Computed values

With PBE+U, we obtain for CsTiV2O7 (P2/c) a net magnetization of 0.09 μ_B/atom.
Calculations on tetragonal MoTaC2 (P4/mmm) (+2% uniaxial strain along [110]) with PBE yield a ⟨ε⊥⟩ of -0.332 %.
Measurements on Fe3Mn2 (alloy, Fm-3m) find a bulk modulus of 123 GPa (293 K, ultrasonic pulse-echo overlap). Calculations on orthorhombic Fe3Mn2 (Fmmm) with PET-OMat-S (machine-learned potential) yield a bulk modulus B0 of 151 GPa.
Calculations on orthorhombic Na6GeTe (Pmmm) with PET-OMAD-S (machine-learned potential) yield a formation energy per atom of -0.24 eV/atom.
Calculations on HfZr2TiO8 (C222) (-0.8% uniaxial strain along [001]) with r²SCAN yield a min. optical phonon freq. at Γ (imag. as negative) of 93.64 cm^-1.
With MACE-MPA-0 (machine-learned potential), we obtain for trigonal TlKCl2 (P-3m1) a min. optical phonon freq. at Γ (imag. as negative) of 20.68 cm^-1.
Calculations on trigonal LaYO3 (lanthanum yttriate) (P3m1) with GW (G₀W₀@PBE) yield a theoretical Eg^dir of 6.028 eV.
With PBEsol, we obtain for Sr3Hf2ZrO9 (P4/mmm) (+3% biaxial strain in the (001) plane) an electron band mass of 0.53 m_0.
With LDA, we obtain for cubic Al3Mn (Pm-3m) a density of states N(E) averaged over approximately EF ± 0.2 eV of 0.559 states/eV per atom, a mean Fermi velocity ⟨vF⟩ of 4.080 10⁵ m/s, a degree of spin polarisation around EF of -39.84 % and a largest on-site spin moment of 1.762 μ_B.
In experiments on BP (adamantine, F-43m), the band gap is 2.0 eV (300 K). With GW (G₀W₀@LDA), we obtain for wurtzite boron monophosphide a theoretical E_gap of 1.81 eV.
Calculations on tetragonal ordered In0.5Ga0.5N (P-4m2) (-0.5% biaxial strain in the (001) plane) with r²SCAN+D4 yield a min. optical phonon freq. at Γ (imag. as negative) of 150.0 cm^-1.
With PET-OMAD-S+D3(BJ) (machine-learned potential), we obtain for trigonal HfSi5C6 (P3m1) a V/N of 11.0 Å³/atom.